Simulation summary

MgO6Sn2Zn (R3, rhombohedral)
functional: LDA
volume per atom: 11 Å^3/atom

MnTe (P63/mmc), +1.5% biaxial strain in the (11-20) plane
functional: MACE-MPA-0 (machine-learned potential)
volume per atom: 24 Å^3/atom
expt.: unstrained MnTe (P63/mmc): volume = 25.20 Å³/atom (diffraction)

Al2O6SrTi (R32, rhombohedral)
functional: PBEsol
volume per atom: 10 Å^3/atom

O4SiTi (P321, trigonal)
functional: PBEsol
volume per atom: 19 Å^3/atom

O3-NaO2Sc (R-3m, rhombohedral), (0001)-plane biaxial strain: +1.5%
functional: PBEsol
volume per atom: 12 Å^3/atom
expt.: unstrained NaO2Sc (R-3m): volume = 11.77 Å³/atom (diffraction)

Al2Se2Te (R3m, rhombohedral)
functional: PBE+D3(BJ)
volume per atom: 23 Å^3/atom

B4CoFeMo4 (P4/m, tetragonal), (110)-plane biaxial strain: +1%
functional: PBE
volume per atom: 11 Å^3/atom

CrNiO4 (Cmcm, orthorhombic)
functional: LDA
volume per atom: 10 Å^3/atom
expt.: volume = 11.57 Å³/atom (diffraction)